Calculated properties

PBEsol predicts that rutile WO2 (space group P42/mnm) has a ΔHf of -2.0 eV per atom. Experimentally, WO2 (P21/c) has a formation enthalpy of -560.7 kJ/mol (298 K).
HSE06@PBE gives monoclinic InSe (space group C2/m) a computed Eg (direct) of 1.898 eV. As measured, InSe (hexagonal layered) has a smallest direct gap of 1.4 eV.
optB88-vdW predicts that Mo2SSe3 (space group Cm) has an orientationally averaged effective hole mass (harmonic average) of 0.916 m₀.
LDA predicts that Pb substituting for Al in MgInAlO4 (space group R3m) (1 in 4) (remark: doubtful) has a total spin moment per cell of 0.001 Bohr magnetons and a highest spin magnetic moment among all atomic sites of 0.000 Bohr magnetons.
vdW-DF-C09 gives SnPb3Se2Te2 (space group C2/m) (remark: doubtful: it includes the strain energy of another functional's geometry) a ΔHf of -0.5 eV per atom.
PBE predicts that the MnNiAgGa(110) surface (space group P4mm) (d_slab = 8.1 Å) has a computed energy gap of 0.0 eV.
HSE06 predicts that a neutral O interstitial in WMo3Se8 (space group P-6m2) (36-atom host supercell) (remark: doubtful: the cells may differ in a second way, such as a distortion that only some of them made, so their differences needn't come from the stated change) has a computed largest energy gap near the Fermi level of 1.127 eV and a computed energy of the lowest unoccupied state relative to the highest occupied state of 1.127 eV.
PBE predicts that a neutral missing Mg atom in Mg2CoO4 (space group Fd-3m) (28-atom host supercell) has a total spin moment per cell of 0.003 Bohr magnetons and a highest spin magnetic moment among all atomic sites of 2.887 Bohr magnetons.
LDA gives a 2D sheet of BAs (space group P3m1) (2-layer slab) an electron effective mass of 0.32 m₀.
PBEsol predicts that RuTi (space group R-3m) has an atomic volume of 14 A^3/atom. Measurements on RuTi (Pm-3m) find a volume of 14.47 Å³/atom (diffraction).
PET-OMat-S (machine-learned potential) gives CdSnP2 (space group P3m1) an elastic modulus C44 of 21.34 GPa, a polycrystalline Poisson's ratio ν (Hill average) of 0.312, a vL (polycrystal) of 4.176 km s⁻¹, a speed of sound (shear waves, polycrystal) of 2.185 km s⁻¹ and a Debye temperature from elastic wave velocities of 243.8 K. Experiment gives CdSnP2 (chalcopyrite, I-42d) a Debye temperature of 264 K.
PBE+D3(BJ) gives the ZnInAlO4(11-20) surface (space group R3m) (d_slab = 8.2 Å) (remark: doubtful: it includes the strain energy of another functional's geometry) a specific surface energy of 1.3 J/m².
LDA predicts that the (10-10) surface of Mg2Sn (space group P-62m) (9.7 Å film) has a work function φ of 4.0 eV.
PET-OMat-S (machine-learned potential) predicts that La2SbBi (space group R-3m) has a lowest q = 0 optical phonon frequency ν_opt (minus sign if imaginary) of 83.11 cm^-1.
optB86b-vdW predicts that a 2D sheet of GeS has an ionization potential (IP) of 4.6 eV.
r2SCAN predicts that the AgCuIn4(100) surface (space group I422) (d_slab = 10.2 Å) has an average nearest-neighbor distance of 2.732 Å, a film thickness measured between the outermost atomic centers of 8.852 Å and a minimum interatomic distance of 2.691 Å.